cubic SrTiO3 was studied in GW (G0W0 from PBE), where its calculated band gap equals 3.19 eV. In the lab, it shows a band gap of 3.3 eV (cubic perovskite, indirect, approximate).

Sn2HfZrO6 (space group Fm-3m) was studied in PBEsol, where its energy of formation equals -2.47 eV/atom.

Within PBE0, Ga2NbSbO8 (space group Cm) (constrained to the Al2NbSbO8 lattice) is found to have a calculated band gap of 5.68 eV.

PtPd2Ni3Si3 (space group Pm) (-1% biaxial strain parallel to (001)) was studied in MACE-MPA-0 (machine-learned potential), where its energy relative to the unstrained cell equals 1.447 meV/atom and its mean in-plane stress, positive in tension equals -1.788 GPa.

RhCo4Ag (space group P-6) (+3% biaxial strain parallel to (10-10)) was studied in PBEsol, where its net moment equals 1.33 μB/atom.

Within r2SCAN, YLuAl4C4 (space group P4/m) is found to have a volume of 15.0 Å³/atom.

Within rVV10, GeZnO2 (space group P2_1/m) (constrained to the SnZnO2 lattice) is found to have a mean electron mass of 0.38 m_e.

Within PBEsol, InB2N3 (space group P3m1) is found to have an energy of formation of -0.18 eV/atom.

NaInBr4 (space group R-3m) was studied in PET-MAD-S 1.6 (machine-learned potential), where its elastic constant C11 equals 29.59 GPa, its elastic constant C12 equals 41.24 GPa, its elastic constant C13 equals 19.00 GPa, its elastic constant C33 equals 32.21 GPa and its elastic constant C44 equals 15.86 GPa.

Within PBE+D3(BJ), α-SnO (space group P4/nmm) (-1.6% biaxial strain parallel to (001)) is found to have a lattice constant a of 3.776 Å, a lattice constant c of 4.796 Å, a density of 6.542 g/cm³, a mean distance to the nearest neighbour of 2.228 Å, a shortest distance from Sn to its first shell of neighbours of 2.228 Å and a longest distance from Sn to its first shell of neighbours of 2.228 Å. Measurements on unstrained SnO (litharge type (B10), P4/nmm) find a = 3.802, c = 4.836 Å (299 K). Measurements on unstrained SnO (tetragonal, PbO (red) type, P4/nmm) find a density of 6.4 g/cm³ (X-ray).

Within PBE, YSc3Al2N6 (space group C2) (+2% biaxial strain in the (001) plane, other dimensions held) is found to have a hole mass (harmonic mean over directions) of 0.404 m_e, an energy relative to the unstrained cell of 13.24 meV/atom and a mean in-plane stress, positive in tension of 9.094 GPa.

NbWMoC3 (space group P-6m2) (P-6m2 order with 14% unlike pairs) was studied in PET-OMat-S (machine-learned potential), where its bulk modulus equals 328 GPa.

Within LDA, Fe2Co4InAl (space group R-3m) (+1.2% biaxial strain in the (0001) plane) is found to have a net moment of 1.28 μB/atom.

Within MACE-MPA-0 (machine-learned potential), Fe2Co2PtAu3 (space group P4mm) is found to have an elastic constant C44 of 49.52 GPa.

Within HSE06@PBE, BiYO2Te (space group I4mm) is found to have a calculated smallest direct gap of 2.264 eV.

Mg2ZnO3 (space group P-3m1) (+0.75% biaxial strain in the (0001) plane) was studied in GW (G0W0 from PBE), where its calculated band gap equals 4.97 eV.

Within PBEsol, Ge3Si3N8 (space group Imm2) (-2.25% biaxial strain parallel to (001)) is found to have a volume of 8.9 Å³/atom.

Within WC, In2Ga2PSbAs2 (space group C2) is found to have a calculated band gap of 0.00 eV.

Within AM05, Ba2ZrTiO6 (space group Pmm2) (-2.25% biaxial strain in the (001) plane) (remark: doubtful) is found to have a hole mass (harmonic mean over directions) of 1.341 m_e.

Within revPBE, HfVMo2N4 (space group Pmm2) (constrained to the HfZrMo2N4 lattice) is found to have a density of states within about 0.2 eV of the Fermi level of 0.388 states/eV per atom.

Within PET-MAD-S 1.6 (machine-learned potential), Cs2ZrF4Br2 (space group P4/mmm) (+1% [001] uniaxial strain) is found to have an energy relative to the unstrained cell of 0.140 meV/atom and a uniaxial stress, positive in tension of 0.187 GPa.

Within PBE, Nb3VB4 (space group Pm) is found to have an energy of formation of -0.77 eV/atom.

Within PBE, a free-standing 2D crystal of TiZrTaSe6 (constrained to the HfZrTaSe6 lattice) (remark: doubtful) is found to have a density of states within about 0.2 eV of the Fermi level of 0.508 states/eV per atom.

Within PBEsol, a free-standing 2D crystal of MoReSe4 (ε_biax = -1% in plane) is found to have a work function of 4.31 eV.

Within PBEsol, CaNdV2O5 (space group P4/mmm) is found to have a density of 5.874 g/cm³, a mean distance to the nearest neighbour of 2.055 Å, a lattice constant a of 3.804 Å, a lattice constant c of 7.152 Å and a mean distance from the Ca site to its 12 nearest neighbours of 2.713 Å.

ZrCrTl (space group P6_3/mmc) was studied in PBE, where its net moment equals 0.00 μB/atom.

Within PET-MAD-S 1.6 (machine-learned potential), BaSrMg4As4 (space group P-3m1) is found to have a lowest optical phonon at the zone centre (negative if imaginary) of 60.16 cm⁻¹.

Fe2SSe (space group P-6m2) (at 4 GPa) was studied in PBE+D2, where its density of states within about 0.2 eV of the Fermi level equals 0.922 states/eV per atom and its mean Fermi velocity equals 2.763 10⁵ m/s.

NbO2 (space group I4_1/amd) was studied in PET-OMat-S (machine-learned potential), where its volume equals 12.4 Å³/atom. Experimentally, NbO2 (I41/a) has a volume of 11.71 Å³/atom (diffraction).

Co (space group Fm-3m) was studied in PBE, where its elastic Debye temperature equals 504.2 K. Experiment gives it a Debye temperature of 410 K (cubic).

PtAgCu2 (space group P2) was studied in PBEsol, where its density equals 13.03 g/cm³, its mean distance to the nearest neighbour equals 2.640 Å, its lattice constant a equals 4.598 Å, its lattice constant b equals 5.386 Å, its lattice constant c equals 4.672 Å and its β of the conventional cell equals 108.7 °.

Within PBE, Ta5V3N8 (space group Fmm2) is found to have an energy of formation of -1.12 eV/atom.